Computed values

Calculations on FeWO4 (P-1) (element: O) with harmonic phonons in HSE06 (with PBEsol+U's Born charges) yield a lowest ω$_{opt}$(Γ) from HSE06 (< 0 if imaginary) of 94 cm⁻¹, a highest Γ-point phonon frequency without LO-TO splitting (HSE06) of 913 cm⁻¹, a HSE06-calculated lowest vibrational frequency among modes that double the unit cell (negative for an unstable mode) of 54 cm⁻¹, a largest imaginary phonon frequency (HSE06, given as negative, 0 if none) of 0 cm⁻¹, a highest HSE06 phonon frequency of 929 cm⁻¹ and a ⟨ω$_{ph}$⟩ (HSE06) of 381 cm⁻¹. Measurements on FeWO4 (P2/c) find a highest zone-centre phonon of 875 cm⁻¹ (Raman).
Calculations on Sm2MnRhO6 (P-1) (element: O) with harmonic phonons in HSE06 (with PBEsol+U's Born charges) yield a lowest ω$_{opt}$(Γ) from HSE06 (< 0 if imaginary) of 89 cm⁻¹, a highest Γ-point phonon frequency without LO-TO splitting (HSE06) of 693 cm⁻¹, a HSE06-calculated lowest vibrational frequency among modes that double the unit cell (negative for an unstable mode) of 63 cm⁻¹, a largest imaginary phonon frequency (HSE06, given as negative, 0 if none) of 0 cm⁻¹, a highest HSE06 phonon frequency of 714 cm⁻¹ and a ⟨ω$_{ph}$⟩ (HSE06) of 341 cm⁻¹.
With harmonic phonons in HSE06 (as a correction to r²SCAN's), we obtain for monoclinic Na$_{2}$ZrTeO$_{6}$ (P2$_{1}$/c) (element: Zr) a lowest ω$_{opt}$(Γ) from HSE06 (< 0 if imaginary) of 104 cm⁻¹, a highest Γ-point phonon frequency without LO-TO splitting (HSE06) of 870 cm⁻¹, a HSE06-calculated lowest vibrational frequency among modes that double the unit cell (negative for an unstable mode) of 75 cm⁻¹, a largest imaginary phonon frequency (HSE06, given as negative, 0 if none) of 0 cm⁻¹, a highest HSE06 phonon frequency of 877 cm⁻¹ and a ⟨ω$_{ph}$⟩ (HSE06) of 349 cm⁻¹.
Calculations on tetragonal Ge$_{2}$VO$_{6}$ (P4$_{2}$/mnm) (element: Ge) with harmonic phonons in HSE06 (with PBEsol+U's Born charges) yield a lowest ω$_{opt}$(Γ) from HSE06 (< 0 if imaginary) of 156 cm⁻¹, a highest Γ-point phonon frequency without LO-TO splitting (HSE06) of 854 cm⁻¹, a HSE06-calculated lowest vibrational frequency among modes that double the unit cell (negative for an unstable mode) of 93 cm⁻¹, a largest imaginary phonon frequency (HSE06, given as negative, 0 if none) of 0 cm⁻¹, a highest HSE06 phonon frequency of 856 cm⁻¹ and a ⟨ω$_{ph}$⟩ (HSE06) of 446 cm⁻¹.
Calculations on trigonal Sc$_{2}$WO$_{6}$ (P321) (element: O) with harmonic phonons in HSE06 (as a correction to r²SCAN's) yield a lowest ω$_{opt}$(Γ) from HSE06 (< 0 if imaginary) of 67 cm⁻¹, a highest Γ-point phonon frequency without LO-TO splitting (HSE06) of 870 cm⁻¹, a HSE06-calculated lowest vibrational frequency among modes that double the unit cell (negative for an unstable mode) of 65 cm⁻¹, a largest imaginary phonon frequency (HSE06, given as negative, 0 if none) of 0 cm⁻¹, a highest HSE06 phonon frequency of 870 cm⁻¹ and a ⟨ω$_{ph}$⟩ (HSE06) of 385 cm⁻¹.
With harmonic phonons in HSE06 (as a correction to r²SCAN's), we obtain for rhombohedral Ca$_{3}$WO$_{6}$ (tricalcium tungstate) (R$\bar{3}$) (element: O) a lowest ω$_{opt}$(Γ) from HSE06 (< 0 if imaginary) of 104 cm⁻¹, a highest Γ-point phonon frequency without LO-TO splitting (HSE06) of 828 cm⁻¹, a HSE06-calculated lowest vibrational frequency among modes that double the unit cell (negative for an unstable mode) of 72 cm⁻¹, a largest imaginary phonon frequency (HSE06, given as negative, 0 if none) of 0 cm⁻¹, a highest HSE06 phonon frequency of 833 cm⁻¹ and a ⟨ω$_{ph}$⟩ (HSE06) of 347 cm⁻¹. Experimentally, Ca3WO6 (P21/c) has a highest zone-centre phonon of 811 cm⁻¹ (powder, Raman).
Calculations on tetragonal MgNb$_{2}$O$_{6}$ (magnesium metaniobate) (P4$_{2}$/mnm) (element: O) with harmonic phonons in HSE06 (as a correction to r²SCAN's) yield a lowest ω$_{opt}$(Γ) from HSE06 (< 0 if imaginary) of -120 cm⁻¹, a highest Γ-point phonon frequency without LO-TO splitting (HSE06) of 885 cm⁻¹, a HSE06-calculated lowest vibrational frequency among modes that double the unit cell (negative for an unstable mode) of -125 cm⁻¹, a largest imaginary phonon frequency (HSE06, given as negative, 0 if none) of -125 cm⁻¹ and a highest HSE06 phonon frequency of 885 cm⁻¹. In the lab, MgNb2O6 (Pbcn) shows a highest zone-centre phonon of 906.8 cm⁻¹ (powder, doped, Raman).
Calculations on rhombohedral MgNiGe$_{2}$O$_{6}$ (R3) (element: O) with harmonic phonons in HSE06 (as a correction to r²SCAN's, with PBEsol+U's Born charges) yield a lowest ω$_{opt}$(Γ) from HSE06 (< 0 if imaginary) of 193 cm⁻¹, a highest Γ-point phonon frequency without LO-TO splitting (HSE06) of 722 cm⁻¹, a HSE06-calculated lowest vibrational frequency among modes that double the unit cell (negative for an unstable mode) of 117 cm⁻¹, a largest imaginary phonon frequency (HSE06, given as negative, 0 if none) of 0 cm⁻¹, a highest HSE06 phonon frequency of 749 cm⁻¹ and a ⟨ω$_{ph}$⟩ (HSE06) of 419 cm⁻¹.